Bi2Sb2Te3Se3 in R3m was studied in r²SCAN+rVV10, where its mean sound velocity (Debye average) equals 1.81 km/s, its max. P-wave velocity VP over all directions equals 3.53 km/s, its minimum sound velocity over all directions equals 1.36 km/s, its longitudinal acoustic impedance of the polycrystalline aggregate equals 19.8 MRayl and its amorphous limit of the lattice thermal conductivity at 300 K from the Cahill model equals 0.35 W/mK.
gamma-magnesium hydride was studied in r²SCAN+rVV10, where its cell volume per atom equals 9.8 Å^3/atom. In the lab, MgH2 (P42/mnm) shows a volume of 10.27 Å³/atom (diffraction).
TiV6Mo5 in No. 65 was studied in r²SCAN+rVV10 (remark: the magnetic order is undecided), where its magnetic moment equals 0.12 μ_B/atom.
Within DFT (r2SCAN), Sr2AuGe3 in No. 12 is found to have a magnetic moment of 0.00 μ_B/atom.
K3Mn2F7 in I4/mmm was studied in r²SCAN+U, where its G equals 25 GPa and its Young's modulus (Y) equals 65 GPa.
Ti3TaGe2C2 in P3m1 was studied in the Boltzmann equation for a metal (r²SCAN, scaled by Ziman's formula, with PBEsol's spin-orbit correction), where its phonon-limited resistivity at 77 K from the Ziman formula (r2SCAN, including any spin-orbit correction) equals 2.62 μΩ·cm.
Within HSE06 with spin-orbit coupling, SiSe (silicon monoselenide) in No. 36 is found to have an energy gap Eg from HSE06 with spin-orbit interaction of 1.26 eV.
MgZn3Se4 in P-43m was studied in Boltzmann equation in the hybrid HSE06, where its HSE06 BTE fraction of phonon thermal conductivity arising from intermode tunneling at 300 K equals 2.00 %, its HSE06 Boltzmann-transport lattice thermal conductivity anisotropy (highest/lowest direction) at 300 K equals 1.00, its phonon thermal conductivity κph at 300 K in the direction of poorest heat conduction, calculated with HSE06 equals 13.0 W/mK, its HSE06-BTE average phonon linewidth normalized by frequency at 300 K equals 0.80 % and its direction-averaged lattice thermal conductivity κ_lat at 300 K from the HSE06 phonon BTE equals 13.05 W/mK.
AuSiP in No. 160 was studied in TASK, where its calculated energy difference ΔEg between the smallest direct and fundamental band gaps in TASK equals 0.30 eV.
Within DFT (r2SCAN), Pd5Se4 in P21/c is found to have a calculated band gap of 0.00 eV.
RhTe6Br3 in No. 167 was studied in HSE06+D3, where its calculated min. direct gap equals 1.95 eV, its mass per unit volume equals 6.39 g cm⁻³ and its decomposition energy (negative if stable) equals -17 meV atom⁻¹.
Cu2MnAl Heusler alloy (transition: Curie) was studied in r²SCAN linear response, where its linear-response mean-field estimate of the Curie point equals 998 K, its linear-response Curie–Weiss temperature ΘCW equals 998 K and its width of the magnon spectrum calculated by linear response equals 183 meV.